Simulation summary

1. CO2Ti6 (P-31m, trigonal): MACE-MPA-0 (machine-learned potential) average volume per atom 12 Å³/atom
2. Al3B2As4Sb (R3m): N12 average volume per atom 20 Å³/atom
3. HfN2NbTi2 (Pm, monoclinic): DFT-r2SCAN average volume per atom 13 Å³/atom
4. ClF2Rb (C2/m, monoclinic): DFT-r2SCAN average volume per atom 24 Å³/atom
5. Pd2Y3Zn (P4/mmm, tetragonal): r2SCAN+SOC average volume per atom 22 Å³/atom
6. Ba2Lu2O5 (P4/mmm, tetragonal): DFT-r2SCAN average volume per atom 17 Å³/atom
7. BaCaSeS (P1): r2SCAN-L average volume per atom 29 Å³/atom
8. AsHSrZn (P3m1, trigonal): DFT-PBEsol average volume per atom 18 Å³/atom
9. O2Te (Pmc21, orthorhombic): r2SCAN+D3(BJ) average volume per atom 15 Å³/atom [expt.: O2Te (P41212): volume = 14.66 Å³/atom (diffraction)]
10. Au2BaGaZn (I-4m2, tetragonal): vdW-DF-cx average volume per atom 22 Å³/atom
11. α-SiZr: DFT-r2SCAN average volume per atom 18 Å³/atom [expt.: volume = 17.41 Å³/atom (diffraction)]
12. Mg3O4V (Cmmm, orthorhombic): PBEsol+U (remark: not the ground state) average volume per atom 10 Å³/atom